Computed values

When CsSrP in P4/nmm is calculated with r2SCAN meta-GGA, the cell volume per atom is 39.1 A^3/atom.
We ran HSE06 hybrid DFT on La7Cu16CoO32 in P1 and found that its cell volume per atom is 11.7 A^3/atom.
We ran r2SCAN meta-GGA on InZrHf<sub>2</sub>N in Cmcm and found that its cell volume per atom is 17.9 A^3/atom.
When Zr2RhGe2 in C2/m is calculated with r2SCAN meta-GGA, the cell volume per atom is 17.7 A^3/atom.
When Pb<sub>2</sub>Ba<sub>3</sub>O<sub>7</sub> in I4/mmm is calculated with r2SCAN meta-GGA, the cell volume per atom is 16.9 A^3/atom.
When SnGa<sub>4</sub>O<sub>8</sub> in C2/m is calculated with HSE06 hybrid DFT, the cell volume per atom is 11.6 A^3/atom.
When BaSi (Cmcm) is measured, the volume is 30.97 Å³/atom (diffraction). We ran r2SCAN meta-GGA on barium monosilicide (BaSi) in Cmcm (non-spin-polarized) and found that its cell volume per atom is 31.6 A^3/atom.
We ran HSE06 hybrid DFT on FeSnB<sub>2</sub>O<sub>6</sub> in R-3 and found that its cell volume per atom is 9.8 A^3/atom.